formula & symmetry & system & theory & remark & result & measured \\
\hline
C₃Si₂Zr₅ & No. 166 & - & DFT (LDA) & - & G_Hill 120.5 GPa; E_Hill 295.1 GPa; elastic tensor component C11 323.4 GPa; elastic tensor component C12 92.99 GPa; elastic tensor component C13 115.4 GPa; elastic tensor component C33 312.3 GPa & - \\
FeSmTb & No. 14 & - & DFT-PBE & - & cell parameter a 4.686 Å; b lattice parameter 8.515 Å; cell parameter along the c axis 7.274 Å; β angle of the conventional unit cell 90.40 ° & - \\
P₃Sn & No. 166 & - & PET-OMat-S (machine-learned potential) & without LO-TO splitting & highest optical phonon frequency at Γ 392 cm⁻¹ & - \\
Br₂ClCsPb & No. 123 & -4.5% uniaxial strain along [100] & DFT-PBE & - & computed direct band gap 1.394 eV & unstrained Br2ClCsPb (alloy, Pnma): band gap = 2.59 eV \\
Au₃Ni₃Sn₂ & No. 6 & - & SCAN & doubtful: it includes the strain energy of another functional's geometry & formation energy from the elements 0.0 eV/atom & - \\
AlAs₃Ga₂ & No. 8 & - & DFT-PBEsol & - & orientationally averaged effective hole mass (harmonic average) 0.117 mₑ; energy relative to the ordered Imm2 structure -0.276 meV atom⁻¹ & - \\
BiLuO3 & P3m1 & - & WC & - & effective mass of electrons 0.38 mₑ & - \\
C₃Hf₂Zr & No. 164 & - & DFT-PBE & - & N(E) within ~0.2 eV of EF 0.142 states/eV per atom & - \\
Sc4InN5 & R-3m & - & MACE-MPA-0 (machine-learned potential) & without LO-TO splitting & highest optical phonon frequency at Γ 606 cm⁻¹ & - \\
GaIn₂O₆Sc & No. 146 & +3% biaxial strain in the (0001) plane & DFT-PBEsol & - & E(ε) − E(0) 22.07 meV atom⁻¹; ⟨σ∥⟩ (tension positive) 9.797 GPa & - \\
HfTi2VO8 & P2 & - & DFT-PBEsol & - & V/N 10 Å^3/atom & - \\
Al₄GaN₅ & No. 44 & - & MACE-MPA-0+D3(BJ) (machine-learned potential) & - & formation energy from the elements -1.4 eV/atom & - \\
F₄LiV & No. 109 & - & HSE03 & - & maximum local spin moment 1.863 μ_B & - \\
petříčekite (CuSe₂) & - & -0.8% biaxial strain in the (001) plane & DFT-PBEsol & - & V/N 19 Å^3/atom & unstrained CuSe2 (Pnnm): volume = 19.43 Å³/atom (diffraction) \\
YF3 & Pm-3m & - & DFT-PBE & - & Poisson's ratio (Voigt–Reuss–Hill average) 0.324 & - \\
N₄VZr₃ & No. 221 & +1% biaxial strain in the (001) plane, other dimensions held & DFT-PBE & - & ⟨dNN⟩ 2.260 Å; min. V–1NN distance 2.260 Å; longest center-to-vertex distance in the V coordination polyhedron 2.283 Å & - \\
AlGaIn₂S₆ & No. 187 & - & MACE-MPA-0 (machine-learned potential) & - & lowest zone-center optical phonon frequency (negative if imaginary) -83.55 cm⁻¹ & - \\
AlC₂CdHf₄ & No. 187 & - & DFT-PBE & - & N(E) within ~0.2 eV of EF 0.448 states/eV per atom & - \\
GePSbZn₂ & No. 99 & at 3 GPa & MACE-MPA-0 (machine-learned potential) & - & V/N 21 Å^3/atom & - \\
CuIn₅Ni₄ & No. 83 & - & DFT (LDA) & - & formation energy from the elements -0.1 eV/atom & - \\
N₄Ti₃Zr & No. 12 & -0.75% uniaxial strain along [001] & DFT-PBE & - & longest center-to-vertex distance in the N coordination polyhedron 2.231 Å; mean strain normal to the load axis 0.191 % & - \\
AuBiSe2 & P3m1 & at 4 GPa & PBE+D3(BJ) & - & computed band-gap energy 0.0 eV & - \\
AuBr & - & 2D sheet, -1% biaxial strain in its plane & DFT-r2SCAN & - & electron affinity 3.2 eV & - \\
BaO₆Ru₂Sr & No. 38 & +0.5% uniaxial strain along [001] & DFT-PBEsol & - & longest center-to-vertex distance in the Ru coordination polyhedron 2.045 Å; mean strain normal to the load axis -0.119 % & - \\
PtSi₄Ti₃ & No. 6 & - & DFT-r2SCAN & - & N(E) within ~0.2 eV of EF 0.572 states/eV per atom & - \\
STaTe₃W & - & 2D sheet & DFT (LDA) & doubtful & workfunction 5.0 eV & - \\
1T-Cl₂V & No. 164 & - & PBE+D3(BJ) & not the ground state & elastic tensor component C44 7.95 GPa; maximum local spin moment 2.633 μ_B; Poisson's ratio (Voigt–Reuss–Hill average) 0.265 & - \\
rock-salt AgF & - & - & revPBE & - & average vF 2.068 10⁵ m/s & - \\
Pb3Mg3Sb2WO14 & P321 & - & DFT-PBE & - & V/N 16 Å^3/atom & - \\
Br₂Cr & No. 136 & - & DFT (LDA) & - & maximum local spin moment 3.501 μ_B & - \\
As₂CoNi & No. 164 & - & DFT-r2SCAN & - & computed band-gap energy 0.0 eV & - \\
InO₇ScSiTi & No. 1 & - & DFT-HSE06 & - & computed band-gap energy 5.2 eV & - \\